Computed values

Crystal & Symmetry & Case & measured & Theory & Remark & Result \\
\hline
thortveitite-type indium pyrosilicate(110) surface & - & d$_{slab}$ = 15.6 Å & - & PBE0@PBE & - & calculated minimum vertical band gap 5.103 eV \\
BaPbTi$_{2}$O$_{6}$ (barium lead titanium oxide) & Imm2, No. 44 & - & - & revPBE & - & calculated energy gap 2.57 eV \\
Co-Ag-Al compound Co$_{2}$Ag$_{2}$Al$_{3}$ & Cm, No. 8 & (010) surface plane, d$_{slab}$ = 7.1 Å & - & SCAN & - & calculated energy gap 0.00 eV \\
Cr2MnO4 & I41/amd & Al substituting for Mn, 1 in 4 & - & DFT (PBEsol) & - & ΔE$_{sub}$ -1.98 eV \\
ordered Ge$_{0.25}$Si$_{0.75}$ & P3m1, No. 156 & gallium incorporated on the silicon sublattice (next to 1 Ge and 3 Si), 1 out of 27 & - & DFT-LDA & - & a 3.842 Å; lattice constant c 6.375 Å; average distance from the dopant site to its 4 nearest neighbors 2.392 Å; volumetric strain based on volume per atom 0.338 % \\
BiSb3O4Br4 & - & sheet & - & DFT (r2SCAN) & - & average nearest-neighbor distance 2.524 Å; vertical height h between the lowest and highest atoms 5.681 Å; a 5.415 Å; average distance from Bi to its 4 nearest neighbors 2.387 Å; average distance from Sb to its 4 nearest neighbors 2.236 Å \\
Sr2Ir3O8 & R-3m & - & - & SevenNet-0 (machine-learned potential) & - & formation energy from the elements -1.46 eV per atom \\
rutile chromium(IV) oxide & - & - & volume 9.50 Å³/atom (diffraction) & DFT (PBEsol) & - & atomic volume 9.3 Å^3/atom \\
CdAgAsO$_{4}$ & Cmcm, No. 63 & - & - & DFT (PBEsol) & - & max. Γ phonon freq. (computed cell) 807.6 cm^-1 \\
In$_{5}$GaAs$_{6}$ (indium gallium arsenide) & Cm, No. 8 & (010) surface plane, d$_{slab}$ = 6.5 Å & - & DFT (r2SCAN) & - & ionisation energy 5.11 eV \\
tungsten(IV) oxide (WO$_{2}$) & R3m, No. 160 & two-dimensional structure, 4-layer & - & DFT (r2SCAN) & - & ionisation energy 6.46 eV \\
Li4NF & I41/a & (001) surface, 7.4 Å film & - & hybrid DFT (HSE06) & - & calculated energy gap 1.56 eV \\
NbW$_{2}$CrP$_{2}$ (niobium tungsten chromium phosphide) & P4mm, No. 99 & manganese incorporated on the niobium sublattice, 1 out of 4 & - & DFT (r2SCAN) & - & D(E) averaged from about 0.4 eV below to about 0.4 eV above E$_{F}$ 0.488 states/eV per atom; spin polarisation of the electronic states near the Fermi level -0.96 %; maximum spin magnetic moment on a single atom 2.281 Bohr magnetons \\
HfZrSi2 & P21/m & - & - & PET-OMat-S (machine-learned potential) & - & bulk modulus K 144 GPa \\
MgCd$_{5}$Se$_{5}$Te & Cm, No. 8 & zinc incorporated on the cadmium sublattice (site 2 of 5), 1 out of 15 & - & SevenNet-0+D3(BJ) (machine-learned potential) & - & ΔE$_{sub}$ -0.11 eV \\
orthorhombic platinum monosilicide & Pnma, No. 62 & palladium incorporated on the platinum sublattice, 12.5% Pd-doped, under -2% (001) epitaxial strain & - & DFT (PBEsol) & - & a 5.473 Å; lattice parameter b 3.535 Å; lattice constant c 6.032 Å; average distance from the dopant site to its 10 nearest neighbors 2.638 Å; volumetric strain based on volume per atom -0.041 % \\
MgHg$_{2}$S$_{2}$Se(11$\bar{2}$0) surface & P3m1, No. 156 & d$_{slab}$ = 4.3 Å & - & DFT (PBE) & - & ionisation energy 5.93 eV \\
ordered Ga$_{0.5}$Al$_{0.5}$As(010) surface & Cm, No. 8 & d$_{slab}$ = 8.0 Å & - & MS2 & - & electron affinity χ 4.15 eV \\
SnCuO2 & P4mm & sheet, 1 layer & - & PBE+D3(BJ) & - & cleavage energy E$_{cl}$ 0.36 J m-2 \\
corundum-type diindium trioxide(0001) surface & - & d$_{slab}$ = 7.3 Å & - & DFT (r2SCAN) & - & specific surface energy 1.29 J m-2 \\
NbSnS$_{2}$Se$_{2}$ & P3m1, No. 156 & antimony incorporated on the sulfur sublattice (next to 3 Nb), 1 out of 8 & - & PET-MAD-S 1.6 (machine-learned potential) & doubtful: it includes the strain energy of another functional's geometry & ΔE$_{sub}$ 1.98 eV \\
Fe2ZrSi2 & I4/mmm & (100) surface, 7.6 Å film & - & DFT-LDA & doubtful & work function Φ 4.93 eV \\
ordered W$_{0.5}$Mo$_{0.5}$Se$_{2}$ & P$\bar{3}$m1, No. 164 & niobium incorporated on the tungsten sublattice, 1 out of 6 & - & PET-OMat-S (machine-learned potential) & doubtful: it includes the strain energy of another functional's geometry & ΔE$_{sub}$ -0.98 eV \\
Bi$_{4}$SeS$_{3}$I$_{4}$ & Pm, No. 6 & - & - & AM05 & doubtful: it relaxed to a cell whose proportions differ from the given one's by over 8% & hole effective mass (harmonic mean over directions) 0.774 m₀; mixing enthalpy with respect to Pnma BiSI and Pnma BiSeI 1.162 meV per atom \\
Ge2SiC & P3m1 & Ga substituting for Ge (next to 1 C), 1 in 18 & - & DFT-LDA & - & D(E) averaged from about 0.4 eV below to about 0.4 eV above E$_{F}$ 0.144 states/eV per atom \\
orthorhombic ruthenium diboride & - & neutral oxygen interstitial, calculated in a cell of 24 atoms & - & WC & - & D(E) averaged from about 0.4 eV below to about 0.4 eV above E$_{F}$ 0.259 states/eV per atom \\
ordered Hf$_{0.5}$Zr$_{0.5}$S$_{1.5}$Te$_{0.5}$ & P3m1, No. 156 & vanadium incorporated on the hafnium sublattice, 1 out of 4 & - & r²SCAN+D3(BJ) & - & ΔE$_{sub}$ 3.59 eV \\
LiB$_{2}$C$_{4}$(010) surface & Amm2, No. 38 & d$_{slab}$ = 7.9 Å & - & RPBE & - & work function Φ 5.76 eV \\
ordered In$_{0.75}$Ga$_{0.25}$Se$_{0.75}$S$_{0.25}$ & P3m1, No. 156 & mercury incorporated on the gallium sublattice, 1 out of 4 & - & PBE+D3(BJ) & - & a 3.960 Å; lattice constant c 16.31 Å; average distance from the dopant site to its 4 nearest neighbors 2.709 Å; volumetric strain based on volume per atom 0.411 % \\
W2MoTe2S2Se2 & - & sheet & - & DFT (r2SCAN) & - & average nearest-neighbor distance 2.501 Å; vertical height h between the lowest and highest atoms 3.947 Å; a 3.349 Å; lattice parameter b 17.24 Å; average distance from S to its 3 nearest neighbors 2.406 Å; average distance from Te to its 3 nearest neighbors 2.729 Å \\
TiMoSe$_{4}$ (titanium molybdenum selenide) & P$\bar{6}$m2, No. 187 & neutral vacant molybdenum site, calculated in a cell of 24 atoms & - & PBE+D3(BJ) & - & mean outward relaxation of the nearest neighbours around the defect -0.022 Å; largest atomic shift in the host crystal 0.031 Å \\
ordered In$_{0.5}$Ga$_{0.5}$P & P3m1, No. 156 & - & In0.5Ga0.5P (alloy, F-43m): band gap 1.85 eV (direct) & HSE06@PBE & - & calculated minimum vertical band gap 1.403 eV \\